Computed values

Task: estimate the DFT (PBEsol) result for Ga3As2Sb (P3m1) (+1% biaxial strain in the (0001) plane).
Answer: calculated E$_{gap}$ 0.00 eV

Q: What does HSE06@PBE give for Zn$_{2}$SSe (P6$_{3}$mc)?
A: The calculated E$_{gap}$ is 2.38 eV.

Task: estimate the DFT-LDA result for BaSrZrNbO$_{6}$ (P4mm) (+1.2% (100) biaxial strain).
Answer: calculated E$_{gap}$ 0.00 eV

Task: estimate the PBE0 result for Ga$_{3}$Al$_{2}$N$_{5}$ (I$\bar{4}$m2).
Answer: calculated E$_{gap}$ 4.28 eV
When Al0.4Ga0.6N (alloy, wurtzite, P63mc) is measured, the band gap is 4.22 eV (film, 295 K, optical transmission).